CeScSi in I4/mmm, -3% biaxial strain in the (001) plane
functional: PBEsol
D(E) averaged from about 0.2 eV below to about 0.2 eV above EF: 2.889 states/eV per atom
DOS spin polarization near EF: 43.54 %
largest on-site spin moment: 0.573 μ_B
strain energy Es: 15.63 meV per atom
mean biaxial stress (tension positive): -3.974 GPa
observed: unstrained CeScSi (P-1): ordered moment 1.51 μB (for Ce, 1.5 K, neutron powder diffraction)

Sb3Se2 in R-3m, on the lattice of Sb3Te2
functional: r²SCAN
D(E) averaged from about 0.2 eV below to about 0.2 eV above EF: 0.767 states/eV per atom

Ba2In in I4/mcm, no. 140
functional: r²SCAN
D(E) averaged from about 0.2 eV below to about 0.2 eV above EF: 0.864 states/eV per atom
free-carrier plasma energy averaged over all directions: 2.315 eV
intraband plasma frequency ωp (E ∥ ab): 1.788 eV
c-axis Drude plasma frequency: 3.111 eV
orientation-averaged ρλ product: 41.07 10⁻¹⁶ Ω m²
resistivity–mean free path product in the basal plane: 65.35 10⁻¹⁶ Ω m²

Y2C in Cmcm
functional: AM05
D(E) averaged from about 0.2 eV below to about 0.2 eV above EF: 0.931 states/eV per atom

AuCoP in P4/nmm
functional: HSE06
D(E) averaged from about 0.2 eV below to about 0.2 eV above EF: 0.246 states/eV per atom

Nb3Rh in Pm-3n
functional: LAK
D(E) averaged from about 0.2 eV below to about 0.2 eV above EF: 0.545 states/eV per atom

HfZrVN3 in P3m1
functional: mBEEF
remark: not the ground state; doubtful
D(E) averaged from about 0.2 eV below to about 0.2 eV above EF: 0.494 states/eV per atom

AlCoIrZr in F-43m, no. 216
functional: PBEsol+SOC
D(E) averaged from about 0.2 eV below to about 0.2 eV above EF: 0.385 states/eV per atom
largest on-site spin moment: 0.932 μ_B
magnitude of the largest atomic orbital magnetic moment: 0.016 μ_B

B4CaNb in P6/mmm, no. 191
functional: HSE06
D(E) averaged from about 0.2 eV below to about 0.2 eV above EF: 0.308 states/eV per atom
arithmetic mean of the Voigt and Reuss shear moduli: 195.3 GPa
polycrystalline Young's modulus (Hill): 439.8 GPa
elastic constant C11: 520.8 GPa
elastic constant C12: 56.07 GPa
elastic constant C13: 61.92 GPa

Sc3Ir2In3 in P-62m
functional: HSE06
D(E) averaged from about 0.2 eV below to about 0.2 eV above EF: 0.669 states/eV per atom

Pt3W in Pm-3m, no. 221
functional: r²SCAN
D(E) averaged from about 0.2 eV below to about 0.2 eV above EF: 1.530 states/eV per atom
mean magnitude of the group velocity on the Fermi surface: 2.935 10⁵ m/s

BaCuZn3 in I4mm, no. 107
functional: r²SCAN-L
D(E) averaged from about 0.2 eV below to about 0.2 eV above EF: 0.645 states/eV per atom